{"formula": "GeIn2Te4", "case": "2D form, at the lattice parameters of GeBi2Te4", "xc": "GGA-PBEsol", "computed band gap Eg [eV]": 0.0}
{"formula": "BiRuO3", "sg": "Pm-3m", "xc": "PBEsol+U", "average DOS within approximately ±0.2 eV of the Fermi level [states/eV per atom]": 0.722, "spin polarization around the Fermi energy [%]": -41.90, "maximum site-projected spin moment [μ_B]": 0.690}
{"formula": "defect chalcopyrite zinc gallium selenide", "sg": "I-4", "case": "+3% (001) biaxial strain", "xc": "HSE06@PBE", "computed smallest direct gap [eV]": 2.036, "expt.": "unstrained ZnGa2Se4 (I-4): band gap 2.47 eV (powder, 295 K, diffuse reflectance)"}
{"formula": "CrGaF5", "sg": "Immm", "case": "+4.5% (010) biaxial strain", "xc": "GGA-PBEsol", "volume [Å³ per atom]": 14}
{"formula": "griceite (lithium fluoride)", "case": "+0.8% uniaxial strain parallel to [001]", "xc": "WC", "electron effective mass [m0]": 0.88}
{"formula": "Be2CoO3F", "sg": "R-3c", "xc": "PBE+U", "a-axis length [Å]": 4.899, "c-axis lattice parameter [Å]": 25.13}
{"formula": "silicon carbide", "sg": "P3m1", "xc": "GGA-PBEsol", "computed band gap Eg [eV]": 0.4, "expt.": "SiC (6H, P63mc): band gap 3.03 eV (300 K)"}
{"formula": "KInHf2Se6", "sg": "Amm2", "xc": "GGA-PBEsol", "average DOS within approximately ±0.2 eV of the Fermi level [states/eV per atom]": 0.223}
{"formula": "HfSn3O8", "sg": "C222", "case": "-2.25% biaxial strain in the (001) plane, other dimensions held", "xc": "GGA-PBEsol", "strain energy Es [meV/atom]": 16.43, "mean biaxial stress (tension positive) [GPa]": -8.405}
{"formula": "MgTiS3", "sg": "P4mm", "xc": "PBE0", "computed band gap Eg [eV]": 2.7}
{"formula": "InGa3AlAs5", "sg": "Imm2", "xc": "HSEsol", "computed band gap Eg [eV]": 0.9}
{"formula": "Ga4AlN5", "sg": "R3m", "case": "sheared by +1.12% between the [1-100] and [0001] axes", "xc": "GGA-PBEsol", "computed band gap Eg [eV]": 2.0, "expt.": "Al0.2Ga0.8N (alloy, P63mc): optical gap 3.88 eV (film, n-type, on sapphire, from transmission cut-off near 320 nm, nominal composition, optical transmission)"}